First-principles data

Within HSE06 hybrid DFT, KV2S2O (P4/mmm) (-0.8% biaxial strain in the (001) plane) is found to have a total magnetic moment per atom of 0.0 μB per atom. BaLaAlO4 (I4mm) was studied in r2SCAN meta-GGA, where its mass density equals 6.426 g/cc, its mean NN distance equals 2.129 Å, its length of lattice vector a equals 3.849 Å, its lattice constant c equals 12.81 Å and its average Al-site bond length (5 nearest neighbors) equals 1.939 Å. Within DFT-LDA, Pb (Im-3m) (remark: doubtful: the cell is unstable against strain in DFT) is found to have an elastic tensor component C11 of 36.96 GPa, an elastic tensor component C12 of 58.31 GPa and an elastic tensor component C44 of 20.23 GPa. Within r2SCAN meta-GGA, Mg6Te5Se (C2/m) (remark: doubtful) is found to have a directional harmonic mean hole mass ⟨1/mh*⟩⁻¹ of 0.352 m_e. PdPt2AgO6 (Cmmm) (+2.4% biaxial strain in the (001) plane) was studied in SOGGA, where its reflectance at 589 nm equals 43.21 %, its RI at 589 nm equals 3.744, its Im(ñ) at 589 nm equals 1.967, its RI at 193 nm equals 1.626 and its Im(ñ) at 193 nm equals 1.459. NaAlSiO4 (I-4) was studied in DFT (PBEsol), where its volume equals 13 Å^3/atom. Measurements on NaAlSiO4 (P32) find a volume of 13.44 Å³/atom (300 K, diffraction). Within MS2, Sr2MgS3 (P-3m1) is found to have a volume of 24 Å^3/atom. MgCu2TiTe4 (I-42m) was studied in PET-OMat-S+D3(BJ) (machine-learned potential) (remark: without LO-TO splitting), where its highest Γ-point phonon frequency equals 291 cm^-1. Within MACE-MPA-0 (machine-learned potential), TaCoNi (Cmcm) (remark: without LO-TO splitting) is found to have a highest Γ-point phonon frequency of 291 cm^-1. P4Se2S3 (C2/c) (on the lattice of As4Se2S3) was studied in HSEsol, where its onset energy of strong light absorption (abs. coeff. 10/μm) equals 2.057 eV, its reflectance at 589 nm equals 31.59 %, its RI at 589 nm equals 3.434, its RI at 193 nm equals 2.241 and its Im(ñ) at 193 nm equals 1.505. Within mBEEF, Ta3V4 (I4/mmm) (remark: doubtful: it includes the strain energy of another functional's geometry) is found to have a heat of formation of 0.0 eV/atom. NaAgMnTe2 (Cm) (at 1 GPa) was studied in PBEsol+DMFT, where its max. long-lived d moment (PM state) equals 4.803 Bohr magnetons and its max. d-shell μ_inst equals 4.824 Bohr magnetons. Within Stillinger-Weber (force field), ordered ZnS0.25Se0.75 (Amm2) is found to have a volume of 22 Å^3/atom. Within HSE06 hybrid DFT, Ag2InF5 (Cmcm) (+1% biaxial strain in the (010) plane) is found to have a theoretical Eg of 3.0 eV. PtS (P42/m) was studied in DFT (PBEsol), where its theoretical Eg equals 0.3 eV. In the lab, PtS (P42/mmc) shows a band gap of 1.4 eV (powder, diffuse reflectance). anti-CdI2-type Ti2O (+4.5% shear strain between [0001] and [1-100]) was studied in r2SCAN meta-GGA, where its N(E) within ~0.2 eV of EF equals 0.331 states/eV per atom, its average Fermi velocity equals 4.180 10⁵ m/s, its E_strain equals 8.717 meV per atom and its shear stress τ equals 5.034 GPa. TlSnGaF6 (P3) was studied in r2SCAN+rVV10, where its volume equals 15 Å^3/atom. MgAg2ZrSe4 (I-4) (+1.2% biaxial strain in the (001) plane) was studied in HSE06 hybrid DFT, where its theoretical Eg equals 2.6 eV. Within MACE-MPA-0 (machine-learned potential), Mn3Sb (Cmcm) is found to have a volume of 15 Å^3/atom. Na2VS2F (C2/m) (+2.25% shear strain between [010] and [100]) was studied in PBEsol+DMFT, where its theoretical Eg equals 0.0 eV. La4Au3Zn (Pmm2) was studied in HSE06 hybrid DFT, where its volume equals 28 Å^3/atom. C10H12O8 (P-1) (at 3 GPa) was studied in r2SCAN+D3(BJ), where its volume equals 8 Å^3/atom. In the lab, C10H12O8 (P-1) at ambient pressure shows a volume of 9.75 Å³/atom (110 K, diffraction). Within r2SCAN meta-GGA, Cu6MgGe (P4/mmm) is found to have a heat of formation of 0.0 eV/atom. ordered In0.5Al0.5P0.75Sb0.25 (Cm) was studied in DFT (PBEsol), where its directional harmonic mean hole mass ⟨1/mh*⟩⁻¹ equals 0.193 m_e, its VRH shear modulus G equals 33.52 GPa, its Young's modulus E in the Hill approximation equals 86.19 GPa, its Poisson's ratio (Voigt–Reuss–Hill average) equals 0.286 and its empirically estimated Vickers hardness equals 5.061 GPa.